| compound | space group | case | functional | remark | result | expt. |
|---|---|---|---|---|---|---|
| CdZnP2S6 | C2 | +2% biaxial strain in the (001) plane | PBE+D3(BJ) | - | unit-cell edge length a 6.179 Å; lattice parameter b 10.70 Å; c 6.688 Å; volumetric mass density 3.405 g/cm^3; average distance from each atom to its closest neighbor 2.166 Å; shortest center-to-vertex distance in the Zn coordination polyhedron 2.577 Å | - |
| ScPS4 | I-4 | - | DFT (LDA) | doubtful: the cell is unstable against strain in DFT | C11 57.07 GPa; C12 17.04 GPa; C13 12.99 GPa; C33 27.72 GPa; C44 16.98 GPa | - |
| Hf2TiVO8 | C2/m | - | DFT (r2SCAN) | doubtful: it includes the strain energy of another functional's geometry | ΔHf -3.40 eV atom⁻¹ | - |
| ordered Hf0.5Ti0.5Ge | P2_1/m | - | PET-MAD-S 1.6 (machine-learned potential) | - | bulk elastic modulus 119 GPa | - |
| InSbSTe2 | - | sheet | PET-OMat-S (machine-learned potential) | - | ΔHf -0.24 eV atom⁻¹ | - |
| Cu2Ni3Sn2 | Cm | biaxially strained by +2.4% in the (100) plane | DFT (PBE) | - | density of states within about 0.2 eV of the Fermi energy 0.624 states/eV per atom; E(ε) − E(0) 3.266 meV per atom; average in-plane normal stress (+ tensile, − compressive) 1.194 GPa | - |
| NbVSe4 | Cmmm | - | DFT (PBE) | not the ground state | volumetric mass density 5.640 g/cm^3; average distance from each atom to its closest neighbor 2.510 Å; unit-cell edge length a 8.751 Å; lattice parameter b 8.859 Å; c 3.492 Å; Nb-site bond length averaged over the 6 nearest neighbours 2.579 Å | - |
| B2PN | - | atomically thin sheet, under an in-plane biaxial strain of +1.5% | DFT (r2SCAN) | - | lowest optical-branch frequency at the BZ center (negative for an imaginary mode) 137.6 cm^-1 | - |
| beta-PbF2 | - | biaxially strained by -1.5% in the (111) plane | DFT (PBEsol) | - | unit-cell edge length a 5.868 Å; volumetric mass density 8.068 g/cm^3; average distance from each atom to its closest neighbor 2.530 Å; shortest center-to-vertex distance in the F coordination polyhedron 2.530 Å; maximum distance from F to its first-shell neighbors 2.572 Å; (111) out-of-plane strain 1.758 % | unstrained PbF2 (Fm-3m): a = 5.939 Å (powder XRD); unstrained PbF2 (fluorite, Fm-3m): density 7.79 g/cm³ (single crystal, 300 K, X-ray density) |
| Cs2CdSnBr5Cl | Amm2 | pressurized to 2 GPa | DFT (PBEsol) | - | average volume per atom 32.7 Å3/atom | - |
| GeS | - | sheet | LAK | - | E_vac − E_VBM 4.66 eV | - |
| ordered ZnS0.8Se0.2 | I-4m2 | biaxially strained by +2.4% in the (001) plane | optB88-vdW | - | harmonic mean of the directional hole effective masses 0.357 m0; E(ε) − E(0) 5.699 meV per atom; average in-plane normal stress (+ tensile, − compressive) 1.768 GPa | - |
| InGa2P3 | I-4m2 | - | DFT (PBEsol) | - | bulk elastic modulus 78 GPa | - |
| ordered In0.5Ga0.5As | P3m1 | lattice fixed to that of InGaSb2 | PBE0 | doubtful: the run may have ended in a false, metastable or unconverged electronic or spin state | theoretical minimum direct band gap 0.614 eV | unstrained In0.5Ga0.5As (alloy, F-43m): band gap 0.75 eV |
| Si4GeSn3 | Cm | -1.2% biaxial strain in the (001) plane | DFT (r2SCAN) | - | density of states within about 0.2 eV of the Fermi energy 0.017 states/eV per atom; E(ε) − E(0) 2.853 meV per atom; average in-plane normal stress (+ tensile, − compressive) -1.508 GPa | - |
| ordered Hf0.25Ti0.75Se1.5S0.5 | - | atomically thin sheet | DFT (PBEsol) | - | average distance from each atom to its closest neighbor 2.500 Å; z_max − z_min of the atomic positions 3.181 Å; unit-cell edge length a 7.009 Å; lattice parameter b 12.14 Å; Ti-site bond length averaged over the 6 nearest neighbours 2.519 Å | - |